Calculated properties

In2CaGe (space group Fm-3m, #225); PET-OMAD-S (machine-learned potential); cell volume per atom: 25 Å^3/atom
K2MgGeS4 (space group I-42m); B1WC; cell volume per atom: 23 Å^3/atom
IrRh4 (space group I4/m, #87); SevenNet-0 (machine-learned potential); cell volume per atom: 14 Å^3/atom
GeSc2S4 (space group Fmmm, #69); PET-OMAD-S (machine-learned potential); cell volume per atom: 19 Å^3/atom
Ge3S4Te2 (space group C2/m, #12); r2SCAN+D3(BJ); cell volume per atom: 24 Å^3/atom
AgBC4N4 (space group P-43m), -0.8% uniaxial strain along [001]; HSE06 hybrid DFT; cell volume per atom: 19 Å^3/atom
LaY2RhPd2Sn3 (space group Amm2, #38); mBEEF; cell volume per atom: 22 Å^3/atom
PtPd3Ni2Si3 (space group Amm2, #38), biaxially strained by -0.75% in the (001) plane; PET-OMat-S (machine-learned potential); cell volume per atom: 13 Å^3/atom
AgAuGa2Se4 (space group Fmm2, #42); GGA-PBEsol; cell volume per atom: 24 Å^3/atom
cubic niobium stannide, biaxially strained by +2% in the (001) plane; r2SCAN meta-GGA; cell volume per atom: 19 Å^3/atom; vs experiment: unstrained Nb3Sn (Pm-3n): volume 18.42 Å³/atom (diffraction)
CsNaZnS2 (space group C2/c), +1.5% uniaxial strain along [100]; GGA-PBEsol; cell volume per atom: 26 Å^3/atom
YSc2P3 (space group I4/mmm); r2SCAN meta-GGA; cell volume per atom: 20 Å^3/atom
RuAl2 (space group I4/mmm); GGA-PBEsol; cell volume per atom: 14 Å^3/atom
Ba2RuFeO6 (space group P4/mmm, #123), P4/mmm ordered phase, 67% dissimilar pairs; PET-OMat-S (machine-learned potential); cell volume per atom: 13 Å^3/atom
Ag4Zn2SnSiO8 (space group P1, #1), biaxially strained by -0.8% in the (100) plane; r2SCAN meta-GGA; cell volume per atom: 14 Å^3/atom
IrNi2Si4 (space group R-3m); SCAN+rVV10; cell volume per atom: 13 Å^3/atom
Pt4CuZn3 (space group I4/mmm, #139), biaxially strained by +1.5% in the (110) plane; GGA-PBEsol; cell volume per atom: 14 Å^3/atom
LuNb2Al4 (space group I4/mmm, #139); GGA-PBEsol; cell volume per atom: 18 Å^3/atom
rocksalt lutetium monobismuthide (space group Fm-3m, #225), -1% uniaxial deformation along [001]; GGA-PBEsol; cell volume per atom: 29 Å^3/atom
Sn7S2Se2Te3 (space group C2/m), +1.5% uniaxial strain along [100]; PET-OMAD-S (machine-learned potential); cell volume per atom: 28 Å^3/atom
Cd4SSe2Te (space group I-42m, #121); r2SCAN meta-GGA; cell volume per atom: 29 Å^3/atom
Pb3Hg3S4Te2 (space group P3m1, #156); GGA-PBEsol; cell volume per atom: 33 Å^3/atom
TaMoW4 (space group C2/m, #12); PET-MAD-S 1.6 (machine-learned potential); cell volume per atom: 16 Å^3/atom
BiTl2FeO6 (space group R3, #146); r2SCAN+rVV10 (remark: not the ground state); cell volume per atom: 14 Å^3/atom